First-principles data

GeSi7 (Amm2), As substituting for Ge, 1 in 4 by r²SCAN -> cell parameter a 3.864 Å, b lattice parameter 7.720 Å, c 10.91 Å, average of the 4 shortest interatomic distances from the doping site 2.424 Å, ΔV_atom/V_atom -0.304 %
orthorhombic platinum palladium silicide (PtPdSi2) (Pmc21) by r²SCAN -> cell parameter a 3.533 Å, b lattice parameter 6.045 Å, c 5.601 Å
lautite (CuAsS) (Pnma) by GGA-PBE -> cell parameter a 11.43 Å, b lattice parameter 3.826 Å, c 5.463 Å, crystallographic density Dx 4.742 g/cm³, average nearest-neighbor distance 2.298 Å, minimum interatomic distance 2.297 Å; vs observed: a = 11.347, b = 3.753, c = 5.453 Å (298 K, diffraction, on the paper's own axes); CuAsS (lautite, Pna21): density 4.9 g/cm³
ordered W0.5Mo0.5Te2, 2D form by GGA-PBEsol -> cell parameter a 3.420 Å, b lattice parameter 6.264 Å, thickness t measured between outermost atomic centres 4.144 Å
monoclinic ordered Ge0.25Si0.75O2 (C2/m) by LDA -> cell parameter a 8.419 Å, b lattice parameter 5.451 Å, c 4.222 Å
hexagonal tantalum niobium arsenide (TaNb5As6) (P-6m2) by r²SCAN -> cell parameter a 3.423 Å, c 20.75 Å
cotunnite-type CaH2 (Pnma) by r²SCAN -> cell parameter a 5.895 Å, b lattice parameter 3.558 Å, c 6.772 Å, crystallographic density Dx 1.968 g/cm³, average nearest-neighbor distance 2.290 Å, minimum interatomic distance 2.241 Å; vs observed: a = 5.925, b = 3.581, c = 6.776 Å (diffraction, on the paper's own axes), density 1.9 g/cm³ (distorted PbCl2 type)
orthorhombic indium gallium aluminum arsenide (InGaAlAs3) (Imm2) by GGA-PBE -> cell parameter a 4.155 Å, b lattice parameter 4.161 Å, c 17.67 Å, crystallographic density Dx 4.742 g/cm³, average nearest-neighbor distance 2.522 Å, minimum interatomic distance 2.491 Å
orthorhombic lanthanum scandium aluminum oxide (LaScAl2O6) (Imm2), Sn_Al, 1 in 8 by r²SCAN -> cell parameter a 5.367 Å, b lattice parameter 7.465 Å, c 5.289 Å, average of the 6 shortest interatomic distances from the doping site 2.025 Å, ΔV_atom/V_atom 3.215 %
PdPb2 (I4/mcm) by GGA-PBEsol -> cell parameter a 6.884 Å, c 5.805 Å, crystallographic density Dx 12.57 g/cm³, average nearest-neighbor distance 2.940 Å, minimum interatomic distance 2.903 Å; vs observed: a = 6.859, c = 5.838 Å
orthorhombic strontium zirconium titanium oxide (Sr3ZrTi2O9) (Cmmm) by r²SCAN -> cell parameter a 5.636 Å, b lattice parameter 16.91 Å, c 4.016 Å, crystallographic density Dx 5.151 g/cm³, average nearest-neighbor distance 2.113 Å, average distance between Ti and its 6 nearest neighbours 1.971 Å
monoclinic InAlPSb (Cm), Hg_In, under +2.25% of biaxial strain in the (11-20) plane (on the ordered crystal's own axes), 11.1% Hg by GGA-PBEsol -> cell parameter a 7.523 Å, b lattice parameter 4.153 Å, c 7.124 Å, average of the 4 shortest interatomic distances from the doping site 2.647 Å, ΔV_atom/V_atom -0.811 %